DFT results

HSEsol predicts that austenitic Ni2MnGa has a unit-cell parameter a of 5.794 Å. In the lab, it shows a = 5.83 Å (L2_1 Heusler).
PBE0 predicts that Rh1 Sn2 (I4/mcm) has a unit-cell parameter a of 6.440 Å and a unit cell dimension c of 5.600 Å. Experiment gives Rh1 Sn2 (I4/mcm) a = 6.41, c = 5.656 Å (C16, phase stable above 500 C).
r2SCAN predicts that lead tetraborate (Pmn2_1) has a unit-cell parameter a of 10.858 Å, a unit-cell parameter b of 4.460 Å and a unit cell dimension c of 4.249 Å. In the lab, it shows a = 10.86, b = 4.463, c = 4.251 Å (293 K, diffraction, on the paper's own axes).
vdW-DF3-opt2 gives β-strontium carbodiimide a unit-cell parameter a of 3.937 Å and a unit cell dimension c of 15.152 Å. Experiment gives SrCN2 (R-3m) a = 3.973, c = 15.028 Å (293 K, diffraction).
optB88-vdW predicts that double perovskite lanthanum magnesium titanate has a unit-cell parameter a of 5.571 Å, a unit-cell parameter b of 5.612 Å, a unit cell dimension c of 9.649 Å and a beta of 125.18 °. In the lab, it shows a = 5.564 Å (powder XRD, on the paper's own axes).
r2SCAN gives CsCl-type YAg a unit-cell parameter a of 3.626 Å. Measurements on it find a = 3.62 Å (CsCl type, 298 K).
r²SCAN+rVV10 predicts that scheelite-type lead molybdenum oxide has a unit-cell parameter a of 5.428 Å and a unit cell dimension c of 11.965 Å. Measurements on PbMoO4 (I41/a) find a = 5.435, c = 12.11 Å (wulfenite).
RPBE predicts that demicheleite-(I) (bismuth thioiodide) (Pnma) (remark: it relaxed far from the starting structure) has a unit-cell parameter a of 11.312 Å, a unit-cell parameter b of 4.337 Å and a unit cell dimension c of 12.203 Å. In the lab, BiSI (Pnma) shows a = 8.516, b = 4.176, c = 10.264 Å (powder, 300 K, synchrotron XRD, on the paper's own axes).
rev-vdW-DF2 predicts that Ba2 Cl1 Cs1 S4 Sn1 (P2_1/c) has a unit-cell parameter a of 9.992 Å, a unit-cell parameter b of 8.844 Å, a unit cell dimension c of 12.515 Å and a beta of 90.83 °.
AM05 gives Dy4GaSbS9 (Aea2) a unit-cell parameter a of 13.358 Å, a unit-cell parameter b of 13.631 Å and a unit cell dimension c of 13.973 Å. Measurements on Dy4GaSbS9 (Aea2) find a = 13.476, b = 13.81, c = 14.011 Å (293 K, diffraction, on the paper's own axes).
optB86b-vdW gives half-Heusler lithium zinc nitride a unit-cell parameter a of 4.887 Å. As measured, it has a = 4.877 Å (C1_b, ordered).
r²SCAN+D4 predicts that FeSi-type osmium monosilicide has a unit-cell parameter a of 4.744 Å. In experiments on it, a = 4.727 Å (experimental value quoted from Göransson et al.).